MgZnO2 (P-6m2); r2SCAN; volume 11.2 Å³ per atom
Cs2LiGaH4F2 (C2/m), +1% uniaxial strain along [001]; PBEsol; mean electron effective mass 0.59 electron masses
4H-Ag (P63/mmc), started as P63/mmc; r2SCAN; density 10.34 g/cm³; mean distance to the nearest neighbour 2.891 Å; lattice constant a 2.891 Å; lattice constant c 9.572 Å; shortest distance from Ag to another atom 2.891 Å [measured: a = 2.886, c = 10 Å (diffraction); Ag (cubic close-packed, Fm-3m): density 10.5 g/cm³]
Hg$_{2}$Mg$_{4}$Se$_{5}$Te (P3m1); HSE06; calculated smallest direct gap 0.583 eV
HfTi$_{2}$VSi$_{4}$ (Pmm2); LAK; calculated band gap 0.00 eV
Zr$_{2}$GaBiTe$_{2}$ (P$\bar{4}$m2); MACE-MPA-0 (machine-learned potential); elastic constant C44 53.92 GPa; Poisson's ratio (Hill average) 0.252; longitudinal speed of sound in a polycrystal 4.168 km/s; transverse speed of sound in a polycrystal 2.400 km/s; elastic Debye temperature 275.3 K
Ru$_{3}$Co (R$\bar{3}$m); PBEsol; volume 12.7 Å³ per atom
InB$_{5}$N$_{6}$ (P$\bar{6}$2m); HSE06@PBE; calculated smallest direct gap 3.623 eV
In$_{3}$ScO$_{6}$ (R3); SevenNet-l3i5+D3(BJ) (machine-learned potential) (remark: without LO-TO splitting); highest zone-center phonon frequency 600 cm⁻¹
CoNiSi4 (R-3m), +3% uniaxial strain along [0001]; LDA; calculated band gap 0.00 eV
SiO2 (P6422), +4.5% uniaxial strain along [1-100]; LDA (remark: doubtful); hole mass (harmonic mean over directions) 2.555 m_e
RbSnBr2I (P4/mmm); PBE+D3(BJ); volume 41.6 Å³ per atom
Fe$_{3}$Sn (Fm$\bar{3}$m); PW91; density of states within about 0.2 eV of the Fermi level 0.855 states/eV per atom; mean Fermi velocity 3.322 10⁵ m/s; spin polarisation near the Fermi level -35.39 %; largest spin moment on one atom 2.590 μB [measured: Fe3Sn (D0_19, P63/mmc): ordered moment 2.27 μB (for Fe, 77 K)]
Nb$_{3}$W$_{3}$Zn$_{4}$ (Amm2), -1.2% (010) biaxial strain; PBEsol; density of states within about 0.2 eV of the Fermi level 0.403 states/eV per atom
LiSbS$_{2}$ (Pmmm), at a pressure of 8 GPa; PBEsol; density of states within about 0.2 eV of the Fermi level 0.326 states/eV per atom; mean Fermi velocity 5.610 10⁵ m/s
NbMo (Cmmm), at 4 GPa; r2SCAN; density of states within about 0.2 eV of the Fermi level 0.597 states/eV per atom; mean Fermi velocity 7.879 10⁵ m/s
TiNiAl$_{2}$ (I4/mmm); LDA; net magnetic moment 0.00 μB per atom
ordered Ti$_{0.5}$Zr$_{0.5}$C (P4/mmm); rev-vdW-DF2; density of states within about 0.2 eV of the Fermi level 0.156 states/eV per atom
ordered Hf$_{0.25}$Ti$_{0.75}$Se$_{2}$ (Cmmm); MACE-MPA-0 (machine-learned potential); formation energy -0.78 eV per atom
SnZrGe$_{2}$Si$_{2}$N$_{8}$ (Pm); PET-OMAD-S (machine-learned potential); volume 13.1 Å³ per atom
4H-SiC; r2SCAN; calculated smallest direct gap 3.800 eV [measured: SiC (3C, F-43m): smallest direct gap 5.8 eV (X5v-X1c critical point transition, assigned with band calculation, reflectivity)]
CdSnMgO3 (Pmm2); revTPSS; formation energy -1.51 eV per atom
Ti$_{3}$Mn (Pm$\bar{3}$m); r2SCAN (remark: doubtful); density of states within about 0.2 eV of the Fermi level 0.958 states/eV per atom; mean Fermi velocity 2.823 10⁵ m/s; spin polarisation near the Fermi level -22.09 %; largest spin moment on one atom 3.747 μB
Ba$_{2}$ZrTiO$_{6}$ (Fm$\bar{3}$m); r2SCAN; volume 13.8 Å³ per atom